At the DFT (LDA) level, a sheet of SnSeTe (+3.6% biaxial strain in its plane) (remark: without LO-TO splitting) shows an ω_max(Γ) of 210 1/cm.
At the PET-OMAD-S (machine-learned potential) level, antifluorite K2O [Fm-3m] (-1.6% uniaxial strain along [111]) (remark: without LO-TO splitting) shows an ω_max(Γ) of 207 1/cm.
According to GFN1-xTB (tight binding), β-gallium nitride (remark: without LO-TO splitting) has an ω_max(Γ) of 409 1/cm. Measurements on GaN (F-43m) find a highest zone-centre phonon of 552 cm⁻¹.
At the optB88-vdW level, rock-salt indium phosphide [Fm-3m, #225] (remark: without LO-TO splitting) shows an ω_max(Γ) of 150 1/cm. Measurements on InP (F-43m) find a highest zone-centre phonon of 304 cm⁻¹ (at room temperature, by Raman scattering, on a single crystal).
At the DFT (LDA) level, ordered Sn0.25Si0.25Ge0.5 [P-4m2, #115] (remark: without LO-TO splitting) shows an ω_max(Γ) of 373 1/cm.
According to DFT (PBEsol), LaLuAl2O6 [Fm-3m] (remark: without LO-TO splitting) has an ω_max(Γ) of 833 1/cm.
At the SevenNet-l3i5 (machine-learned potential) level, MgCdZn2Te4 [P3m1, #156] (remark: without LO-TO splitting) shows an ω_max(Γ) of 245 1/cm.
According to PBE+D3(BJ), α-Hg3S2Cl2 (P = 4 GPa) (remark: without LO-TO splitting) has an ω_max(Γ) of 296 1/cm.
According to DFT (r2SCAN), KIn2Cl3 [Immm, #71] (remark: without LO-TO splitting) has an ω_max(Γ) of 143 1/cm.
At the vdW-DF level, InAlO3 [Imma] (remark: without LO-TO splitting) shows an ω_max(Γ) of 677 1/cm.
At the optB88-vdW level, ordered GeS0.5Se0.5 [P4/mmm, #123] (remark: without LO-TO splitting) shows an ω_max(Γ) of 119 1/cm.
According to DFT (PBE), SrMgH4 [Cmc2_1, #36] (P = 2 GPa) (remark: without LO-TO splitting) has an ω_max(Γ) of 1437 1/cm.
According to DFT (PBEsol), Na2NiF6 [Fm-3m, #225] (remark: without LO-TO splitting) has an ω_max(Γ) of 667 1/cm.
At the AIREBO (force field) level, a two-dimensional crystal of carbon (C) (uniaxial ΔL/L_0 = -1% along the in-plane direction orthogonal to a shortest lattice vector) (remark: without LO-TO splitting) shows an ω_max(Γ) of 1850 1/cm.
According to DFT (PBEsol), RbAuSe [Cmcm, #63] (under biaxial strain of +1.5% in the (001) plane) (remark: without LO-TO splitting) has an ω_max(Γ) of 236 1/cm.
At the PET-MAD-S 1.6 (machine-learned potential) level, W2Ta [Fmmm] (remark: without LO-TO splitting) shows an ω_max(Γ) of 167 1/cm.
At the DFT (PBEsol) level, zinc selenide (ZnSe) (remark: without LO-TO splitting) shows an ω_max(Γ) of 210 1/cm. Experiment gives it a highest zone-centre phonon of 205 cm⁻¹ (zinc blende, powder, 300 K, Raman scattering).
At the PET-MAD-S 1.6 (machine-learned potential) level, Ti3AlN [Pm-3m, #221] (P = 1.5 GPa) (remark: without LO-TO splitting) shows an ω_max(Γ) of 668 1/cm.
According to MACE-MPA-0 (machine-learned potential), ordered Zn0.5Cd0.5O [P4/mmm, #123] (under biaxial strain of +1.2% in the (100) plane) (remark: without LO-TO splitting) has an ω_max(Γ) of 428 1/cm.
At the DFT (PBEsol) level, Al2NP [P3m1, #156] (remark: doubtful: the k-mesh, or the interpolation on it, may be too coarse; without LO-TO splitting) shows an ω_max(Γ) of 640 1/cm.
According to MACE-MPA-0 (machine-learned potential), Fe2Co2Ni [I4mm, #107] (remark: without LO-TO splitting) has an ω_max(Γ) of 216 1/cm.
According to DFT (PBE), Cs2AuInBr6 [Fm-3m] (remark: without LO-TO splitting) has an ω_max(Γ) of 141 1/cm.
At the EAM (force field) level, TiMo [Cmmm, #65] (ε_[010] = +1%, uniaxial) (remark: doubtful: it relaxed to a cell whose proportions differ from the given one's by over 8%; without LO-TO splitting) shows an ω_max(Γ) of 293 1/cm.
At the vdW-DF-cx level, Mg2HgZnSe4 [P4mm] (remark: doubtful: it relaxed to a cell whose proportions differ from the given one's by over 8%; without LO-TO splitting) shows an ω_max(Γ) of 239 1/cm.